{"formula": "Cs2Ag2ZnHgSe4", "sg": "C222", "xc": "rMS-RPBEl", "CBM effective mass [mₑ]": 0.19}
{"formula": "Ba2MnTeO6", "sg": "Fm-3m", "experiment": "ordered moment 4.34 μB (for Mn, 2.1 K, neutron powder diffraction)", "xc": "PBE0", "remark": "not the ground state", "largest atomic spin magnetic moment [μ_B]": 4.439}
{"formula": "Hf2MoSiC4", "sg": "P3m1", "xc": "r2SCAN-L", "volume per atom [Å3/atom]": 14}
{"formula": "CsSr2F5", "sg": "I4/mmm", "xc": "rev-vdW-DF2", "remark": "doubtful", "hole effective mass (harmonic mean over directions) [mₑ]": 3.435}
{"formula": "CaYSe2", "sg": "P4/mmm", "xc": "PBEsol", "incompressibility [GPa]": 70}
{"formula": "ordered Ta1.5Nb0.5Ni", "sg": "Fmm2", "xc": "r2SCAN", "average DOS within approximately ±0.2 eV of the Fermi level [states/eV per atom]": 0.925}
{"formula": "NaCl-type tin selenide", "case": "-4.5% uniaxial strain along [111], other dimensions held", "experiment": "unstrained SnSe (orthorhombic, Pnma): band gap 0.9 eV", "xc": "LDA", "calculated VBM–CBM gap [eV]": 0.0}
{"formula": "Hf2NiAl3", "sg": "R-3m", "xc": "PET-OMat-S (machine-learned potential)", "remark": "without LO-TO splitting", "highest optical phonon frequency at Γ [1/cm]": 472}
{"formula": "Ca2Au2PSb", "sg": "P3m1", "xc": "WC", "formation enthalpy [eV/atom]": -0.8}
{"formula": "MgCu2GeTe4", "sg": "I-42m", "case": "at 4 GPa", "xc": "vdW-DF-cx", "calculated VBM–CBM gap [eV]": 0.2}
{"formula": "VMo2B2", "sg": "P4/mbm", "xc": "PBEsol", "C33 [GPa]": 566.4, "C44 [GPa]": 222.0, "Voigt-Reuss-Hill Poisson ratio ν_VRH": 0.230, "speed of sound (longitudinal, polycrystalline) [km s⁻¹]": 8.410, "polycrystalline transverse sound velocity [km s⁻¹]": 4.982, "θD from the mean sound velocity [K]": 747.2}
{"formula": "TaPd2Ni", "sg": "P4/mmm", "case": "-1.2% biaxial strain in the (001) plane", "xc": "vdW-DF2", "lowest ω_opt(Γ) (< 0 if imaginary) [1/cm]": 87.34}
{"formula": "Cu4Zr2Se3S3", "sg": "Cm", "case": "-1.5% biaxial strain in the (001) plane", "xc": "LDA", "calculated VBM–CBM gap [eV]": 0.3}
{"formula": "BCl3 (boron trichloride)", "sg": "P63/m", "xc": "r2SCAN+D3(BJ)", "lowest ω_opt(Γ) (< 0 if imaginary) [1/cm]": 42.11}
{"formula": "Sc2InYN4", "sg": "P4mm", "xc": "PBEsol", "θD from the mean sound velocity [K]": 643.9}
{"formula": "PdNiGe", "sg": "P4/nmm", "xc": "r2SCAN", "electron-phonon resistivity at 300 K [μΩ-cm]": 12}
{"formula": "MgZn3O4", "sg": "I-42m", "case": "+0.5% uniaxial strain along [100]", "xc": "PBEsol", "strain energy [meV/atom]": 0.031, "σ (uniaxial, tension positive) [GPa]": 0.278}
{"formula": "Zr3Au", "sg": "P4/mmm", "case": "on the lattice of Nb3Au", "xc": "TPSS", "average DOS within approximately ±0.2 eV of the Fermi level [states/eV per atom]": 1.186, "⟨vF⟩ [10⁵ m/s]": 3.332}
{"formula": "NbMoRuPt", "sg": "Pmmm", "xc": "PET-MAD-S 1.6 (machine-learned potential)", "G_VRH [GPa]": 109.2, "Young's modulus (Voigt–Reuss–Hill average) [GPa]": 286.4, "Voigt-Reuss-Hill Poisson ratio ν_VRH": 0.311, "speed of sound (longitudinal, polycrystalline) [km s⁻¹]": 5.503, "polycrystalline transverse sound velocity [km s⁻¹]": 2.882, "θD from the mean sound velocity [K]": 386.6}
{"formula": "RbSnInBr4Cl2", "sg": "C2", "xc": "PBEsol", "formation enthalpy [eV/atom]": -1.2}
{"formula": "Ag2ZnGeS3Te", "sg": "Cm", "xc": "r2SCAN", "remark": "doubtful", "hole effective mass (harmonic mean over directions) [mₑ]": 0.757}
{"formula": "chalcopyrite zinc tin antimonide", "case": "-1% uniaxial strain along [110]", "experiment": "unstrained ZnSnSb2 (chalcopyrite, I-42d): band gap 0.4 eV", "xc": "HISS", "calculated smallest direct gap [eV]": 0.866}
{"formula": "CuCoP", "sg": "P4/nmm", "xc": "PBEsol", "remark": "without LO-TO splitting", "highest optical phonon frequency at Γ [1/cm]": 435}
{"formula": "Ti3Co2Ga3", "sg": "P-62m", "xc": "MACE-MPA-0 (machine-learned potential)", "lowest ω_opt(Γ) (< 0 if imaginary) [1/cm]": 114.5}
{"formula": "Ba2AgCu", "sg": "P4/mmm", "xc": "PET-MAD-S 1.6 (machine-learned potential)", "formation enthalpy [eV/atom]": -0.1}
{"formula": "PbHg2TeSSe", "sg": "P21", "xc": "PBEsol", "formation enthalpy [eV/atom]": -0.2}
{"formula": "La2NiAs2", "sg": "I4/mmm", "xc": "r2SCAN", "theoretical density [g/cm^3]": 6.046, "mean nearest-neighbour distance [Å]": 2.515, "a-axis lattice constant [Å]": 4.305, "c-axis length [Å]": 14.42, "average first-shell bond length around the As site [Å]": 2.231}
{"formula": "VCoSi", "sg": "F-43m", "xc": "MS2", "formation enthalpy [eV/atom]": -0.5}
{"formula": "HgMn3SeTe3", "sg": "P3m1", "case": "on the lattice of HgZn3SeTe3", "xc": "PBEsol", "average DOS within approximately ±0.2 eV of the Fermi level [states/eV per atom]": 0.520, "spin polarization near the Fermi level [%]": -50.02, "largest atomic spin magnetic moment [μ_B]": 4.309}
{"formula": "Ba2RuH6", "sg": "Fm-3m", "xc": "optB88-vdW", "formation enthalpy [eV/atom]": -0.6}
{"formula": "Y3CoAl3Sn2", "sg": "P-62m", "xc": "optB88-vdW", "average DOS within approximately ±0.2 eV of the Fermi level [states/eV per atom]": 0.382}
{"formula": "SrCaNi2Zn", "sg": "Imm2", "case": "on the lattice of SrCaPd2Zn", "xc": "r2SCAN", "mean nearest-neighbour distance [Å]": 2.667, "mean bond length between the Ni site and its 10 nearest neighbours [Å]": 2.978}